{"compound": "Cr3 Ge1", "space_group": "P6₃/mmc", "method": "PET-OMat-S (machine-learned potential)", "volume per atom [Å³/atom]": 12.3}
{"compound": "CrB-type YSi", "space_group": "Cmcm", "method": "mBEEF", "volume per atom [Å³/atom]": 21.6}
{"compound": "Cd2 Se1 Te3 Zn2", "space_group": "R3m", "system": "superlattice period 4 + 4", "method": "Stillinger-Weber (force field)", "volume per atom [Å³/atom]": 29.5}
{"compound": "Al2 As1 P1 Rb2", "space_group": "P2/m", "system": "superlattice period 1 + 1", "method": "DFT (PBEsol)", "volume per atom [Å³/atom]": 26.2}
{"compound": "Sr3 Zn1", "space_group": "P4/mmm", "method": "SevenNet-l3i5 (machine-learned potential)", "volume per atom [Å³/atom]": 43.4}
{"compound": "Al5 Ir1", "space_group": "P4/mmm", "method": "DFT (PBEsol)", "volume per atom [Å³/atom]": 15.5}
{"compound": "Ca1 O2 Sr1", "space_group": "P3̄m1", "system": "superlattice period 3 + 3", "method": "rigid-ion Morse (force field)", "volume per atom [Å³/atom]": 15.2}
{"compound": "Ag3Al", "space_group": "Pmmn", "method": "r²SCAN+rVV10", "volume per atom [Å³/atom]": 16.4}
{"compound": "chalcopyrite CuAlSe₂", "method": "HSE06 hybrid DFT", "volume per atom [Å³/atom]": 21.9, "lab value": "volume 21.54 Å³/atom (diffraction)"}
{"compound": "Ag1 In1 Se2", "space_group": "R3̄m", "method": "PET-OMat-S (machine-learned potential)", "volume per atom [Å³/atom]": 23.0, "lab value": "Ag1 In1 Se2 (I-42d): volume 27.00 Å³/atom (diffraction)"}
{"compound": "Pd1 Pt1 W1", "space_group": "Imm2", "method": "MACE-MPA-0 (machine-learned potential)", "volume per atom [Å³/atom]": 15.3}
{"compound": "Al1 Co1 Ni1 Y1 Zr1", "space_group": "Pmm2", "system": "superlattice period 1 + 1", "method": "DFT (PBEsol)", "volume per atom [Å³/atom]": 16.7}